{"formula": "ramsdellite-type titanium(IV) oxide", "case": "Hf replacing Ti (HfTi), 1 of 8 replaced", "xc": "DFT-PBEsol", "calculated largest gap near E_F [eV]": 2.625, "calculated energy gap between occupied and unoccupied states [eV]": 2.625, "lab value": "undoped TiO2 (phase not stated): band gap = 3.0 eV (298 K)"}
{"formula": "Al7As6Sb", "sg": "Cm, No. 8", "case": "Zn replacing Al (ZnAl) (site 5 of 7), 1 of 21 replaced", "xc": "r2SCAN+D3(BJ)-ATM", "calculated largest gap near E_F [eV]": 1.297, "calculated energy gap between occupied and unoccupied states [eV]": 0.000}
{"formula": "Cu2MgSiSe3Te", "sg": "Cm, No. 8", "case": "Sb replacing Si (SbSi), 1 of 4 replaced", "xc": "DFT-HSE06", "calculated largest gap near E_F [eV]": 1.071, "calculated energy gap between occupied and unoccupied states [eV]": 0.000}
{"formula": "half-Heusler lithium zinc arsenide", "xc": "DD-r2SCANH", "calculated largest gap near E_F [eV]": 1.723, "calculated energy gap between occupied and unoccupied states [eV]": 1.723, "lab value": "band gap = 1.51 eV"}
{"formula": "AsS2", "sg": "P2_1, No. 4", "case": "Pd replacing S (PdS) (site 8 of 8), 1 of 16 replaced", "xc": "DFT-HSE06", "calculated largest gap near E_F [eV]": 1.657, "calculated energy gap between occupied and unoccupied states [eV]": 1.657}
{"formula": "TiHf2GeO8", "sg": "Pmmm, No. 47", "xc": "mBEEF", "calculated largest gap near E_F [eV]": 2.343, "calculated energy gap between occupied and unoccupied states [eV]": 2.343}
{"formula": "InAsS3", "case": "2D sheet", "xc": "SCAN", "calculated largest gap near E_F [eV]": 1.285, "calculated energy gap between occupied and unoccupied states [eV]": 1.285}
{"formula": "orthorhombic SiS2", "sg": "Ibam", "case": "V substituting for Si, 1 in 12", "xc": "B3LYP", "calculated largest gap near E_F [eV]": 2.754, "calculated energy gap between occupied and unoccupied states [eV]": 2.754, "net spin magnetic moment per cell [μB]": 1, "largest local spin magnetic moment μ_spin [μB]": 0.978}
{"formula": "NaHgBiF6", "sg": "P3", "case": "neutral F vacancy (next to 2 Bi, 8 F, 1 Hg and 1 Na), 27-atom cell", "xc": "LC-ωPBE", "remark": "doubtful", "calculated largest gap near E_F [eV]": 6.529}
{"formula": "ordered Mg0.25Zn0.75S", "sg": "P-43m, No. 215", "xc": "PBE0-1/3", "calculated largest gap near E_F [eV]": 4.876, "calculated energy gap between occupied and unoccupied states [eV]": 4.876, "lab value": "Mg0.25Zn0.75S (alloy, P63mc): band gap = 3.95 eV (film, 300 K, optical transmission)"}
{"formula": "LuRa2SbO6", "sg": "Fm-3m, No. 225", "xc": "DFT-r2SCAN", "calculated largest gap near E_F [eV]": 4.003, "calculated energy gap between occupied and unoccupied states [eV]": 4.003}
{"formula": "ordered Cd0.25Zn0.75S0.5Se0.5", "sg": "P-4m2, No. 115", "xc": "DFT-HSE06", "calculated largest gap near E_F [eV]": 2.402, "calculated energy gap between occupied and unoccupied states [eV]": 2.402}
{"formula": "Cu3PSe4", "sg": "Pmn21", "xc": "PBE0", "calculated largest gap near E_F [eV]": 1.972, "calculated energy gap between occupied and unoccupied states [eV]": 1.972, "lab value": "band gap = 1.35 eV (optical band gap)"}
{"formula": "hafnium lead oxide HfPb11O16", "sg": "C222, No. 21", "xc": "DFT-HSE06", "calculated largest gap near E_F [eV]": 2.288, "calculated energy gap between occupied and unoccupied states [eV]": 2.288}
{"formula": "barium copper oxide BaCu2O4", "sg": "I4_1/a, No. 88", "case": "Cl replacing O (ClO), 1 of 16 replaced", "xc": "DFT-HSE06", "remark": "doubtful", "calculated largest gap near E_F [eV]": 1.326}
{"formula": "Al2BeSiN4", "sg": "I-42m, No. 121", "xc": "DFT (LDA)", "calculated largest gap near E_F [eV]": 3.322, "calculated energy gap between occupied and unoccupied states [eV]": 3.322}
{"formula": "ordered Cd0.4Zn0.6S0.2Te0.8", "sg": "Cm, No. 8", "case": "neutral S vacancy (VS), supercell of 40 atoms", "xc": "DFT-r2SCAN", "calculated largest gap near E_F [eV]": 1.369, "calculated energy gap between occupied and unoccupied states [eV]": 1.369}
{"formula": "potassium tantalum niobium oxide K3Ta2NbO9", "sg": "Cmmm, No. 65", "xc": "DD-RSH-CAM", "calculated largest gap near E_F [eV]": 4.200, "calculated energy gap between occupied and unoccupied states [eV]": 4.200}
{"formula": "HgCd5SSe5", "sg": "R3, No. 146", "xc": "DFT-r2SCAN", "calculated largest gap near E_F [eV]": 0.840, "calculated energy gap between occupied and unoccupied states [eV]": 0.840}
{"formula": "In2Ga2Al3P7", "sg": "R3m", "case": "neutral P vacancy (site 5 of 7), 42-atom cell", "xc": "DFT-r2SCAN", "calculated largest gap near E_F [eV]": 0.666, "calculated energy gap between occupied and unoccupied states [eV]": 0.000}
{"formula": "β-indium(II) selenide", "sg": "P6_3/mmc, No. 194", "case": "Ti replacing In (TiIn), 1 of 16 replaced", "xc": "B1WC", "calculated largest gap near E_F [eV]": 0.488, "calculated energy gap between occupied and unoccupied states [eV]": 0.000, "net spin magnetic moment per cell [μB]": 1, "largest local spin magnetic moment μ_spin [μB]": 0.824, "lab value": "undoped InSe (P63/mmc): band gap = 1.27 eV (300 K, optical absorption)"}
{"formula": "potassium niobium arsenide K7NbAs4", "sg": "Pmn2_1, No. 31", "case": "Sr replacing K (SrK) (3-fold site), 1 of 14 replaced", "xc": "HISS", "calculated largest gap near E_F [eV]": 1.017, "calculated energy gap between occupied and unoccupied states [eV]": 0.558, "net spin magnetic moment per cell [μB]": 1, "largest local spin magnetic moment μ_spin [μB]": 0.071, "lab value": "undoped K7NbAs4 (Pmn21): band gap = 1.8 eV"}
{"formula": "gallium aluminum arsenide GaAl6As7", "sg": "I-4m2, No. 119", "xc": "PBE0", "calculated largest gap near E_F [eV]": 2.650, "calculated energy gap between occupied and unoccupied states [eV]": 2.650}
{"formula": "MgAl2O4 spinel", "sg": "Fd-3m", "case": "Y substituting for Mg, 1 in 8", "xc": "DFT-r2SCAN", "calculated largest gap near E_F [eV]": 5.886, "calculated energy gap between occupied and unoccupied states [eV]": 0.000}
{"formula": "In8PAs7", "sg": "Amm2", "xc": "DFT-HSE06", "calculated largest gap near E_F [eV]": 0.482, "calculated energy gap between occupied and unoccupied states [eV]": 0.482}
{"formula": "PbB2O3F2", "sg": "P31m, No. 157", "case": "neutral Cu interstitial (Cu_i), supercell of 24 atoms", "xc": "r2SCAN+rVV10", "calculated largest gap near E_F [eV]": 2.505, "calculated energy gap between occupied and unoccupied states [eV]": 0.000}
{"formula": "SnHg3S4", "sg": "I-42m", "xc": "WC", "calculated largest gap near E_F [eV]": 0.461, "calculated energy gap between occupied and unoccupied states [eV]": 0.461}
{"formula": "strontium calcium telluride SrCa5Te6", "sg": "C2/m, No. 12", "xc": "DFT-HSE06", "calculated largest gap near E_F [eV]": 2.352, "calculated energy gap between occupied and unoccupied states [eV]": 2.352}
{"formula": "inverse spinel dicobalt titanate", "sg": "Imma, No. 74", "xc": "GW (G0W0@r2SCAN)", "remark": "not the ground state", "calculated largest gap near E_F [eV]": 1.534, "calculated energy gap between occupied and unoccupied states [eV]": 1.534}
{"formula": "Na2B2Se7", "sg": "P-1, No. 2", "case": "neutral Se vacancy (VSe) (site 2 of 4), supercell of 44 atoms", "xc": "DD-r2SCANH", "calculated largest gap near E_F [eV]": 2.687, "calculated energy gap between occupied and unoccupied states [eV]": 2.687}
{"formula": "Zn7S5Te2", "sg": "Cm, No. 8", "case": "I replacing Te (ITe) (site 2 of 2), with 16.7% iodine", "xc": "HLE17", "calculated largest gap near E_F [eV]": 1.766, "calculated energy gap between occupied and unoccupied states [eV]": 0.000}
{"formula": "KNa2SbCl6", "sg": "R3", "xc": "HISS", "calculated largest gap near E_F [eV]": 4.963, "calculated energy gap between occupied and unoccupied states [eV]": 4.963}